[HISS+SOC] Pb₄SnS₅(1 0 0) surface [I4/m], 4.6 Å thin film: calculated band gap = 0.8 eV [lab value: bulk Pb0.8Sn0.2S (alloy, Pnma): band gap 1.22 eV (295 K, diffuse reflectance)]
[HISS] L12 TaRh3 [Pm-3m]: calculated band gap = 0.0 eV